Computed values

Formula  Space group  Theory  Result  measured
CdFeO₂  P4/mmm  PBEsol  crystallographic density Dx 7.182 g cm⁻³; mean nearest-neighbour distance 2.243 Å; lattice parameter along the a axis 3.172 Å; c-axis lattice parameter 4.601 Å; average distance from the Fe site to its 6 nearest neighbors 2.262 Å  -
AgLiO  P63/mmc  LDA  crystallographic density Dx 6.901 g cm⁻³; mean nearest-neighbour distance 2.067 Å; lattice parameter along the a axis 3.126 Å; c-axis lattice parameter 7.437 Å; average distance from the Ag site to its 12 nearest neighbors 2.591 Å  -
SnSbBr  P3m1  r2SCAN+D3(BJ)  crystallographic density Dx 5.490 g cm⁻³; mean nearest-neighbour distance 2.943 Å; lattice parameter along the a axis 4.296 Å; c-axis lattice parameter 6.063 Å; average distance from the Sb site to its 3 nearest neighbors 2.816 Å  -
SbBiNAs  R3m  PBE+D3(BJ)  crystallographic density Dx 8.193 g cm⁻³; mean nearest-neighbour distance 2.537 Å; lattice parameter along the a axis 3.802 Å; c-axis lattice parameter 20.39 Å; average distance from the Bi site to its 3 nearest neighbors 2.393 Å  -
HfPbGeSiO₈  P1̄  LDA  crystallographic density Dx 8.007 g cm⁻³; mean nearest-neighbour distance 1.858 Å; lattice parameter along the a axis 4.623 Å; b 5.476 Å; c-axis lattice parameter 5.480 Å; average distance from the Pb site to its 6 nearest neighbors 2.139 Å  -
AlSb  P4/mmm  r2SCAN  crystallographic density Dx 4.840 g cm⁻³; mean nearest-neighbour distance 2.720 Å; lattice parameter along the a axis 2.966 Å; c-axis lattice parameter 11.60 Å; average distance from the Al site to its 6 nearest neighbors 2.884 Å  AlSb (zincblende, F-43m): density 4.22 g/cm³
ZnPbO₂  P4mm  rev-vdW-DF2  crystallographic density Dx 7.418 g cm⁻³; mean nearest-neighbour distance 2.152 Å; lattice parameter along the a axis 3.987 Å; c-axis lattice parameter 12.87 Å; average distance from the Zn site to its 4 nearest neighbors 2.025 Å  -
PtPdGe  I4̄m2  PBEsol  crystallographic density Dx 12.71 g cm⁻³; mean nearest-neighbour distance 2.519 Å; lattice parameter along the a axis 3.976 Å; c-axis lattice parameter 6.185 Å; average distance from the Pd site to its 8 nearest neighbors 2.665 Å  -
IrCuAl3  P3m1  PBEsol  crystallographic density Dx 7.359 g cm⁻³; mean nearest-neighbour distance 2.478 Å; lattice parameter along the a axis 4.176 Å; c-axis lattice parameter 5.031 Å; average distance from the Ir site to its 11 nearest neighbors 2.620 Å  -
spinel Zr₃N₄  -  PBEsol  crystallographic density Dx 5.840 g cm⁻³; mean nearest-neighbour distance 2.123 Å; lattice parameter along the a axis 9.085 Å; avg. 1NN shell distance (Zr site) 2.174 Å  Zr3N4 (cubic (c-Zr3N4), I-43d): density 7.15 g/cm³
N-phase NaNbO₃  -  PBEsol  crystallographic density Dx 4.575 g cm⁻³; lattice parameter along the a axis 5.481 Å; c-axis lattice parameter 13.72 Å  a = 5.481, c = 13.685 Å (12 K, neutron powder diffraction); NaNbO3 (lueshite, Pbcm): density 4.44 g/cm³
InGa₂PAs₂  I4̄m2  PBEsol  crystallographic density Dx 5.125 g cm⁻³; mean nearest-neighbour distance 2.451 Å; lattice parameter along the a axis 4.038 Å; c-axis lattice parameter 17.29 Å; average distance from the As site to its 4 nearest neighbors 2.523 Å  -